With r2SCAN, we obtain for molybdenum monoarsenide (space group No. 63) a theoretical band gap of 0.00 eV.

With PET-OMAD-S (machine-learned potential), we obtain for ordered Hg0.25Zn0.75Se (space group No. 215) a lowest Γ-point phonon frequency excluding acoustic modes (imaginary reported as negative) of 39.24 cm⁻¹.

Calculations on LiYPdSi (space group F-43m) with r2SCAN (remark: without LO-TO splitting) yield a highest phonon wavenumber at q = 0 (without LO–TO splitting) of 351 cm⁻¹.

With PBEsol, we obtain for RuRh2Zn (space group No. 65) a formation energy per atom of -0.04 eV atom⁻¹.

Calculations on Hf2Mo2CN2 (space group No. 44) (on the lattice of Hf2Nb2CN2) with PBEsol yield a DOS near E_F (about ±0.2 eV) of 0.490 states/eV per atom.

With r2SCAN, we obtain for Mg6SO3Se2 (space group No. 1) (remark: without LO-TO splitting) a highest phonon wavenumber at q = 0 (without LO–TO splitting) of 550 cm⁻¹.

With r2SCAN, we obtain for scheelite lanthanum niobate (+0.8% biaxial strain in the (001) plane) a V/N of 14.3 Å³ per atom. As measured, unstrained LaNbO4 (C2/c) has a volume of 13.95 Å³/atom (diffraction).

Calculations on Sn3SiGe4 (space group Cm) (+1.5% uniaxial strain along [001]) with PBEsol yield a lowest Γ-point phonon frequency excluding acoustic modes (imaginary reported as negative) of 34.65 cm⁻¹.

With HSE06, we obtain for CaPt3B (space group No. 99) a bulk modulus B_0 of 170 GPa.

Calculations on BaAs2 (space group No. 15) with r2SCAN (remark: doubtful) yield a formation energy per atom of -0.92 eV atom⁻¹.

Calculations on BiAlPAs (space group P-4m2) with rMS-RPBEl yield a DOS near E_F (about ±0.2 eV) of 0.166 states/eV per atom.

With PBEsol, we obtain for Cu2YGaSe4 (space group No. 121) a lowest Γ-point phonon frequency excluding acoustic modes (imaginary reported as negative) of 32.57 cm⁻¹.